DFT results

In2Al3P5 [Imm2], under biaxial strain of +1% in the (100) plane / GFN1-xTB (tight binding) / volume 23.6 Å³/atom
In4Te [P-421c] / PBEsol / volume 27.3 Å³/atom
GeSi2N4 [Imma], -1.2% uniaxial strain along [100] / CHGNet 0.3.0 (machine-learned potential) / volume 9.0 Å³/atom
rock-salt zirconium(III) nitride [Fm-3m], uniaxially strained by +2% along [111] / PBEsol / volume 11.9 Å³/atom; vs measured: unstrained ZrN (Fm-3m): volume 11.99 Å³/atom (diffraction)
LiNi2Sn [Fm-3m], +2% biaxial strain in the (110) plane / PET-OMAD-S (machine-learned potential) / volume 13.2 Å³/atom; vs measured: unstrained LiNi2Sn (Fm-3m): volume 13.25 Å³/atom (diffraction)
caesium bromide [P63/mmc] / r2SCAN+D3(BJ) / volume 59.5 Å³/atom
tungsten(IV) sulfide [P63/mmc], uniaxially strained by -1% along [11-20] / PET-OMAD-S+D3(BJ) (machine-learned potential) / volume 16.4 Å³/atom; vs measured: unstrained WS2 (P63/mmc): volume 17.68 Å³/atom (diffraction)
Ge2SeTe [Cm] / SevenNet-0 (machine-learned potential) / volume 26.8 Å³/atom
bcc elemental chromium / PET-OMAD-S (machine-learned potential) / volume 11.1 Å³/atom; vs measured: volume 11.99 Å³/atom (diffraction)
CsNa2 [P63/mmc] / MACE-MPA-0 (machine-learned potential) / volume 57.6 Å³/atom
scheelite-type zirconium orthogermanate, uniaxially strained by +2.25% along [001] / SevenNet-l3i5 (machine-learned potential) / volume 11.0 Å³/atom; vs measured: unstrained ZrGeO4 (I41/a): volume 10.41 Å³/atom (diffraction)
SnGe [F-43m] / MACE-MPA-0 (machine-learned potential) / volume 28.5 Å³/atom
Mg5AgAuZn5 [Pm], under biaxial strain of -0.5% in the (010) plane / PBEsol / volume 17.6 Å³/atom
YScHf2O7 [C2] / PBEsol / volume 15.0 Å³/atom
Ni3Sn2Sb2 [Cm], under biaxial strain of -1.6% in the (001) plane / PBEsol / volume 17.5 Å³/atom
AgAl [Cmmm], at 2.5 GPa / PET-OMAD-S (machine-learned potential) / volume 16.0 Å³/atom; vs measured: AgAl (R-3m) at ambient pressure: volume 17.18 Å³/atom (diffraction)